Calculated properties

Compound & Symmetry & System & Method & Remark & Highest zone-center phonon frequency [cm-1] & measured \\
\hline
Zr4Mo4Al3Ga & Amm2 & +2.4% biaxial strain in the (001) plane, other dimensions held & r2SCAN meta-GGA & without LO-TO splitting & 341 & - \\
BaSi2 & P4332 & - & vdW-DF-C09 & without LO-TO splitting & 378 & BaSi2 (orthorhombic, Pnma): highest zone-centre phonon 486 cm⁻¹ (film, Raman microscopy) \\
orthorhombic BeZn$_{2}$O$_{3}$ & Imm2 & - & r2SCAN meta-GGA & without LO-TO splitting & 748 & - \\
β-cristobalite SiO2 & I-42d & - & GGA-PBEsol & without LO-TO splitting & 1110 & SiO2 (rutile (stishovite), P42/mnm): highest zone-centre phonon 967 cm⁻¹ (Raman scattering) \\
tetragonal CaAg$_{2}$Ge$_{2}$ & I4/mmm & -2% uniaxial strain along [110] & PET-MAD-S 1.6 (machine-learned potential) & without LO-TO splitting & 263 & - \\
KIrTe2 & P-3m1 & - & PET-OMAD-S (machine-learned potential) & without LO-TO splitting & 176 & - \\
tetragonal ordered AlAs$_{0.4}$Sb$_{0.6}$ & I$\bar{4}$m2 & -1% biaxial strain in the (001) plane & r2SCAN meta-GGA & without LO-TO splitting & 367 & - \\
ScIr3 & Pm-3m & on the lattice of TiIr3 & GGA-PBEsol & without LO-TO splitting & 294 & - \\